DFT results

LDA predicts that Si3Ge2C3 [Cmm2] (+1.5% biaxial strain in the (001) plane) (remark: doubtful: the gap is so narrow that the bands may be crossed or inverted) has a computed bandgap energy of 0.12 eV. HSE06@PBE predicts that rhombohedral InGa4AlP6 [#146] (under biaxial strain of +1% in the (0001) plane) has a computed bandgap energy of 1.92 eV. LDA predicts that hexagonal scandium(III) nitride [#194] (under biaxial strain of -1.5% in the (0001) plane) has a computed bandgap energy of 0.25 eV. In the lab, unstrained ScN (Fm-3m) shows a band gap of 0.9 eV. PBEsol gives monoclinic CoNi3GeSi3 [#6] (under 3 GPa pressure) a computed bandgap energy of 0.00 eV. PBEsol+D3 predicts that monoclinic In4GaAlSb6 [#8] (uniaxial [100] strain of +3%) has a computed bandgap energy of 0.00 eV. PBE gives monoclinic ordered Ge0.5Si0.5O2 [#5] (under biaxial strain of +1.5% in the (001) plane) a computed bandgap energy of 3.89 eV. vdW-DF-cx predicts that AlB2N3 [Cm] has a computed bandgap energy of 1.57 eV. PBEsol predicts that wurtzite InN [P63mc] (+1.5% biaxial strain in the (0001) plane) (remark: doubtful: the gap is so narrow that the bands may be crossed or inverted) has a computed bandgap energy of 0.02 eV. In the lab, unstrained InN (wurtzite, P63mc) shows a band gap of 0.69 eV (298 K). HSE06@PBE gives trigonal ordered WSe1.5Te0.5 [#156] ((0001) plane strained biaxially by +3%, remaining dimensions unchanged) a computed bandgap energy of 0.99 eV. PBE gives hexagonal PdIrGe [#194] (under 16 GPa pressure) a computed bandgap energy of 0.00 eV. GW (G0W0@PBE) predicts that cubic barium metatitanate [#221] has a computed bandgap energy of 3.11 eV. Experiment gives BaTiO3 (Pm-3m) a band gap of 3.41 eV (thermal gap from high-temperature equilibrium conductivity (above 600 C), conductivity minimum vs PO2). GW (G0W0@PBE) gives tetragonal PbTiO3 [P4mm] (+1% biaxial strain in the (110) plane) a computed bandgap energy of 3.58 eV. r²SCAN predicts that rhombohedral InBP2 [#160] (under biaxial strain of -3.6% in the (0001) plane) has a computed bandgap energy of 0.00 eV. PBE predicts that weberite-type Y3TaO7 [#20] (sheared by +1.12% between the [010] and [001] axes) has a computed bandgap energy of 3.63 eV. PBEsol predicts that a 2D slab of gallium monosulfide has a computed bandgap energy of 2.18 eV. GW (G0W0@PBE) predicts that wurtzite gallium monophosphide [#186] has a computed bandgap energy of 2.04 eV. Experimentally, GaP (wurtzite, P63mc) has a band gap of 2.13 eV (nanostructure, 4 K).